DFT results

[DFT (PBEsol)] Zr₃Au₆Fe₂Co (space group C2/m), using the Zr₃Ir₆Fe₂Co cell parameters: lowest optical phonon at the zone centre (negative if imaginary) = 61.10 cm⁻¹
[DFT (PBEsol)] zinc-blende GaN (space group F-43m), at 3 GPa: Poisson's ratio (Hill average) = 0.274, longitudinal speed of sound in a polycrystal = 7.446 km/s, transverse speed of sound in a polycrystal = 4.157 km/s, elastic Debye temperature = 616.1 K [experiment: GaN (P63mc) at ambient pressure: Poisson's ratio = 0.18 (single crystal, 298 K), longitudinal speed of sound = 7.8 km/s (from the single-crystal elastic constants), transverse speed of sound = 4.44 km/s (from the single-crystal elastic constants); GaN (wurtzite, P63mc) at ambient pressure: Debye temperature = 600 K]
[HSE06 hybrid DFT] TaW₃Mo₄ (space group Pmmm), +1.5% (100) biaxial strain (remark: without LO-TO splitting): top optical phonon = 258 cm⁻¹
[r2SCAN meta-GGA] RbCd₂BO₃Br₂ (space group R32): lattice constant a = 5.271 Å, lattice constant c = 30.74 Å, density = 3.562 g/cm³, mean distance to the nearest neighbour = 2.053 Å, mean distance from Br to its nearest neighbour = 2.589 Å
[HISS] Pb₄ZnSe₂Te₃ (space group R3m), using the Pb₄CdSe₂Te₃ cell parameters: calculated band gap = 1.16 eV
[DFT-LDA] LaY (space group P4/mmm): volume = 31.1 Å³ per atom
[PET-OMAD-S (machine-learned potential)] MgSiP₂O₈ (space group C2/m): lowest optical phonon at the zone centre (negative if imaginary) = 144.2 cm⁻¹, mean lattice thermal conductivity at 300 K = 8.959 W/(m K), mean lattice thermal conductivity at 300 K with a single isotope of each element = 9.010 W/(m K)
[DFT-LDA] In₄Al₃P₆As (space group Cm): hole mass (harmonic mean over directions) = 0.212 m_e
[B3LYP] Y₅InN₆ (space group P2/m): highest zone-centre vibration of the computed cell = 581.3 cm⁻¹
[r2SCAN meta-GGA] LiAg₂SbS₄ (space group I4̄) (remark: without LO-TO splitting): top optical phonon = 364 cm⁻¹
[r2SCAN meta-GGA] ordered Hg₀.₆Zn₀.₄Te (space group I4̄m2), uniaxial strain ∥ [001]: -1.2%: energy relative to the unstrained cell = 0.422 meV/atom, uniaxial stress, positive in tension = -0.341 GPa
[r2SCAN meta-GGA] BaIn2Te4 (space group P4/nbm): energy of formation = -0.98 eV per atom